Computed values

BaAg2ZrTe4 [Cmm2], +1% uniaxial strain along [100] by DFT-PBE → calculated energy band gap 1.3 eV
TiHf2GeO8 [#8], +1% biaxial strain parallel to (001), zero out-of-plane strain by DFT-r2SCAN (remark: doubtful) → energy relative to the unstrained structure 2.985 meV/atom
MnNbAs2 [P-3m1] by PET-OMat-S (machine-learned potential) → Hill shear modulus 71.23 GPa, modulus of elasticity (Hill average) 173.3 GPa, C11 149.8 GPa, C12 55.52 GPa, C13 82.50 GPa, C33 194.9 GPa
2H-tungsten diselenide by rVV10 (remark: doubtful) → directionally averaged hole effective mass (harmonic mean) 0.903 m₀ [expt.: WSe2 (single layer, P63/mmc): hole mass = 0.54 m_e (monolayer, film, ARPES)]
monoclinic TaBiBa2O6, -1.5% biaxial strain parallel to (100), zero out-of-plane strain by WC → calculated energy band gap 2.4 eV [expt.: TaBiBa2O6 (R-3): band gap = 3.2 eV (film, 40 nm, optical absorption)]
SrTiRu2Si2 [P4mm] by MACE-MPA-0 (machine-learned potential) → average volume per atom 20 A^3/atom
MnLiAs [#129] by DFT-r2SCAN → largest single-site spin moment (m_max) 4.096 μB [expt.: ordered moment = 3.72 μB (for Mn, at 1.6 K, by neutron diffraction, on a powder)]
RuHfSi [#216] by MACE-MPA-0 (machine-learned potential) → longitudinal sound speed in the polycrystalline material 4.752 km s⁻¹, transverse sound velocity vt of the polycrystalline aggregate 2.240 km s⁻¹, θD from the mean sound velocity 284.9 K